crystal & space group & case & experiment & theory & calculated bandgap energy [eV] \\
\hline
tetragonal Ti2 W1 Zr1 & P4/mmm, no. 123 & - & - & PBEsol & 0.00 \\
defect chalcopyrite CdAl₂S₄ & I4̄, no. 82 & - & optical gap = 3.94 eV (assuming a direct transition, at 85 K, from optical transmittance and reflectance, on a single crystal) & GLLB-SC & 4.83 \\
tetragonal Ge3 Mo1 Zr4 & I4/mcm, no. 140 & - & - & vdW-DF-cx & 0.00 \\
Bi2Te3-type In₂Te₃ & R3̄m, no. 166 & +4.5% [11̄00]/[112̄0] shear strain & unstrained In2Te3 (α, F-43m): band gap = 1.12 eV (thermal gap, Hall effect) & HSE06+D3(BJ) & 0.00 \\
tetragonal Mn1 Nb5 Pt4 & P4/mmm, no. 123 & in the unit cell of Nb₅MnRh₄ & - & LDA & 0.00 \\
rhombohedral C1 Y3 & R3̄m, no. 166 & external pressure of 1 GPa & - & optB88-vdW & 0.00 \\
AuCu2Ag & P4/mmm & - & - & HSE12s & 0.00 \\
monoclinic Ag3 C6 K2 Rb1 & C2/m, no. 12 & - & - & EV93 & 2.82 \\